DFT results

compound  symmetry  method  remark  calculated band gap Eg [eV]  expt.
ScCuSn  P6₃mc, #186  DFT-HSE06  -  0.0  -
C₁₀H₁₂N₂O₈S₂  P1̄, #2  DFT-HSE06  -  5.1  -
Ag2ZnAl  Pmm2  DFT-r2SCAN  -  0.0  -
NbO2  I41/a  DFT-HSE06  -  1.3  NbO2 (distorted rutile (tetragonal), I41/a): band gap = 0.76 eV (film, 300 K, spectroscopic ellipsometry and absorption spectroscopy)
C₁₆H₁₂BrNO₂  P1̄, #2  r²SCAN+rVV10  -  3.0  -
Ba2MgS2Br2  I4/mmm  r²SCAN+rVV10  -  2.9  -
PbSnBr₄  C2/m, #12  r²SCAN+rVV10  -  2.2  -
CaFeNiP₂  I4̄m2, #119  DFT-HSE06  -  0.0  -
TlInS  P21/m  r²SCAN+rVV10  -  0.0  -
Ba2CaUO6  P21/c  DFT-HSE06  -  4.1  -
MgNi₄Sn  F4̄3m, #216  DFT-r2SCAN  -  0.0  -
SrAu₁₀Ge₂  Fmmm, #69  DFT-HSE06  -  0.0  -
MnPd₄Ag  Pmmm, #47  DFT-r2SCAN  -  0.0  -
HfZrO4  I41/a  GW (G₀W₀@r²SCAN)  -  6.4  -
Zr₃Pt₂AuZn₃  P6̄2m, #189  DFT-r2SCAN  -  0.0  -
FeNiAu₂  P4mm, #99  DFT-r2SCAN  -  0.0  -
LaHI₂  R3m, #160  DFT-HSE06  -  4.0  -
TiVB  Cmcm, #63  DFT-r2SCAN  -  0.0  -
Cu₅As  Cmmm, #65  DFT-r2SCAN  -  0.0  -
Mg2NiO3  C2/m  DFT-HSE06  -  5.3  -
MgMn₆(PO₄)₆  P1, #1  r²SCAN+U  -  0.9  -
LaTbOs₂P₂O₂  P4mm, #99  DFT-HSE06  4f levels left out  0.0  -
Ca₃SnTe₄  P4/mmm, #123  DFT-HSE06  -  1.0  -
NaRuF₅  C2/c, #15  DFT-HSE06  -  2.8  -